Crystal; Symmetry; System; Functional; Remark; Result; experiment
Cd3Zn2S4Se; R3m, rhombohedral; ε_[11-20] = -0.5%, uniaxial; BEEF-vdW; -; volume per atom 25 A^3/atom; -
PbMgZn2Se2Te2; Cm; on the lattice of PbZn2CdSe2Te2; GGA-PBEsol; without LO-TO splitting; maximum zone-center phonon frequency (no LO-TO splitting) 242 cm-1; -
Ni2Al; Cmc2_1, orthorhombic; -; PET-MAD-S 1.6 (machine-learned potential); -; lowest optical phonon frequency at Γ (imaginary shown as negative) 86.03 cm-1; -
VMnAl2; F-43m, cubic; -; DFT-LDA; -; calculated E_g (direct) 0.546 eV; -
K2LiP; R3m, rhombohedral; -; PET-OMat-S (machine-learned potential); doubtful: it relaxed to a cell whose proportions differ from the given one's by over 8%; ΔE_f -0.3 eV/atom; -
ZrCdZn2; F-43m, cubic; -; PET-OMAD-S (machine-learned potential); -; volume per atom 17 A^3/atom; -
Y3CuPbS7; P6_3, hexagonal; -; mBEEF; -; calculated band gap E_g 0.9 eV; -
TiMoS4; R3m, rhombohedral; lattice parameters set to ZrMoS4 values; r2SCAN+D3(BJ); -; density of states within about 0.2 eV of the Fermi energy 0.411 states/eV per atom; -
Fr2AgAsCl6; Fm-3m, cubic; (001) in-plane biaxial strain of -1.2%; HSE; -; calculated band gap E_g 2.1 eV; -
ordered Mg0.5Zn0.5Se; P-4m2, tetragonal; P = 2 GPa; DFT-LDA; -; volume per atom 23 A^3/atom; -
CaRuPb2O6; R-3, rhombohedral; -; BLYP; -; ΔE_f -1.6 eV/atom; -
Ga8P4As3Sb; P3m1, trigonal; -; DFT-LDA; -; ΔE_f -0.3 eV/atom; -
CsRb2GaF6; P-1; -; GGA-PBEsol; -; "G_VRH 7.48 GPa; Young's modulus (Voigt–Reuss–Hill average) 20.81 GPa; maximum phonon frequency at Γ (simulation cell) 498.8 cm-1; mixing energy relative to Rb3GaF6 and Cs3GaF6 in the P-1 structure 16.71 meV per atom; Poisson's ratio from the Hill-averaged bulk and shear moduli 0.391; polycrystalline longitudinal sound velocity 3.155 km/s"; -
Sr2PbO4; I4/mmm, tetragonal; -; HSE; -; calculated band gap E_g 2.6 eV; Sr2PbO4 (orthorhombic Pbam): band gap 1.75 eV (powder, 300 K, UV-Vis diffuse reflectance)
RbLiZnO2; P3m1, trigonal; -; GGA-PBEsol; -; bulk modulus 74 GPa; -
Ca4TeSeF4; Cmmm, orthorhombic; (001) in-plane biaxial strain of +2%; HSE; -; "d_max from F to its first coordination shell 2.356 Å; strain along the (001) plane normal -1.543 %"; -